Calculated properties

When L12 LiAu₃ is calculated with PBEsol, the a is 3.983 Å, the density ρ is 15.71 g/cm3 and the average nearest-neighbour interatomic distance is 2.816 Å. When it is measured, a = 3.973 Å (diffraction).
When SiSn (P6₃mc) (under biaxial strain of +1% in the (0001) plane) is calculated with PBE, the a is 4.319 Å, the unit cell dimension c is 7.012 Å, the density ρ is 4.304 g/cm3, the average nearest-neighbour interatomic distance is 2.639 Å, the minimum first-shell distance around Si is 2.639 Å and the longest Si–neighbour distance in the first coordination sphere is 2.640 Å.
We ran r²SCAN on W₂Mo₃ (C2/m) (uniaxial [001] strain of -1%) and found that its a is 13.07 Å, its unit cell dimension b is 4.482 Å, its unit cell dimension c is 2.714 Å, its density ρ is 13.82 g/cm3, its average nearest-neighbour interatomic distance is 2.714 Å and its minimum first-shell distance around Mo is 2.714 Å.
When VWO₅ (I4mm) (external pressure of 6 GPa) is calculated with PBE, the a is 5.103 Å, the unit cell dimension c is 8.693 Å, the density ρ is 4.618 g/cm3, the average nearest-neighbour interatomic distance is 1.803 Å, the minimum first-shell distance around V is 1.768 Å and the longest V–neighbour distance in the first coordination sphere is 1.821 Å.
When Hf₄FeSb₂ (I4/mcm) is calculated with PBE, the a is 10.81 Å and the unit cell dimension c is 5.243 Å.
We ran rev-vdW-DF2 on SnGeSe₂ (Pmc2₁) and found that its a is 4.030 Å, its unit cell dimension b is 4.447 Å, its unit cell dimension c is 11.30 Å, its density ρ is 5.728 g/cm3, its average nearest-neighbour interatomic distance is 2.637 Å and its minimum first-shell distance around Sn is 2.803 Å.
When SnGeTe₂ (Cm) (under biaxial strain of -1% in the (100) plane) is calculated with LDA, the a is 7.485 Å, the unit cell dimension b is 4.233 Å, the unit cell dimension c is 7.409 Å, the density ρ is 6.688 g/cm3, the average nearest-neighbour interatomic distance is 2.887 Å and the longest Te–neighbour distance in the first coordination sphere is 3.212 Å.
We ran r²SCAN on VCuBr₂F (P2/m) (external pressure of 5 GPa) and found that its a is 3.948 Å, its unit cell dimension b is 3.525 Å, its unit cell dimension c is 6.958 Å, its density ρ is 5.208 g/cm3, its average nearest-neighbour interatomic distance is 2.294 Å and its minimum first-shell distance around Cu is 2.507 Å.
When HfNb₂TiO₈ (Cmm2) (under biaxial strain of +4.5% in the (010) plane) is calculated with PBEsol, the a is 7.034 Å, the unit cell dimension b is 6.603 Å, the unit cell dimension c is 6.402 Å, the density ρ is 6.033 g/cm3, the average nearest-neighbour interatomic distance is 2.003 Å and the minimum first-shell distance around Nb is 1.939 Å.
We ran PBEsol on Cs₂SnPbCl₆ (P4/mmm) (under biaxial strain of +1% in the (001) plane) and found that its a is 5.624 Å, its unit cell dimension c is 11.09 Å, its density ρ is 3.807 g/cm3, its average nearest-neighbour interatomic distance is 3.010 Å, its minimum first-shell distance around Cs is 3.917 Å and its longest Cs–neighbour distance in the first coordination sphere is 3.982 Å.
We ran PBEsol on CsPbBr₃ (cesium lead bromide) (Amm2) (uniaxial [010] strain of +1.2%) and found that its a is 5.938 Å, its unit cell dimension b is 11.61 Å, its unit cell dimension c is 11.46 Å, its density ρ is 4.873 g/cm3, its average nearest-neighbour interatomic distance is 3.109 Å and its minimum first-shell distance around Br is 2.958 Å. When unstrained CsPbBr3 (orthorhombic, Pnma) is measured, the density is 4.87 g/cm³ (300 K).
When Ta₃Nb₂C₅ (R3̄m) (under biaxial strain of -1% in the (0001) plane) is calculated with PBEsol, the a is 3.112 Å, the unit cell dimension c is 38.77 Å, the density ρ is 12.08 g/cm3, the average nearest-neighbour interatomic distance is 2.210 Å, the minimum first-shell distance around Nb is 2.211 Å and the longest Nb–neighbour distance in the first coordination sphere is 2.223 Å.
When VGaO₂F₂ (C2/c) is calculated with PBE+U, the a is 10.61 Å, the unit cell dimension b is 5.091 Å, the unit cell dimension c is 5.646 Å and the angle β between the conventional lattice vectors a and c is 94.50 deg.
When BaAg₂SnSe₄ (I222) (uniaxial [001] strain of -3%) is calculated with PBE, the a is 7.169 Å, the unit cell dimension b is 7.829 Å, the unit cell dimension c is 8.314 Å, the density ρ is 5.606 g/cm3, the average nearest-neighbour interatomic distance is 2.672 Å and the minimum first-shell distance around Ag is 2.566 Å. In the lab, BaAg2SnSe4 (I222) shows a = 7.116, b = 7.499, c = 8.337 Å (on the paper's own axes). In the lab, unstrained BaAg2SnSe4 (orthorhombic, I222) shows a density of 5.941 g/cm³ (calculated from X-ray cell).
When MgCdZnO₃ (P2₁) is calculated with r²SCAN, the a is 3.365 Å, the unit cell dimension b is 5.185 Å, the unit cell dimension c is 9.162 Å, the density ρ is 5.285 g/cm3, the average nearest-neighbour interatomic distance is 2.007 Å and the angle β between the conventional lattice vectors a and c is 100.6 deg.
We ran PBEsol on PtNiGe₂ (Pmn2₁) (uniaxial [010] strain of -2%) and found that its a is 3.649 Å, its unit cell dimension b is 5.385 Å, its unit cell dimension c is 5.974 Å, its density ρ is 11.29 g/cm3, its average nearest-neighbour interatomic distance is 2.417 Å and its minimum first-shell distance around Pt is 2.401 Å.